MnS$_{2}$ in R-3m, No. 166 was studied in LDA (remark: without LO-TO splitting), where its ω$_{max}$(Γ) equals 363 cm^-1. As measured, MnS2 (pyrite, Pa-3) has a highest zone-centre phonon of 480 cm⁻¹ (powder, Raman scattering in diamond anvil cell).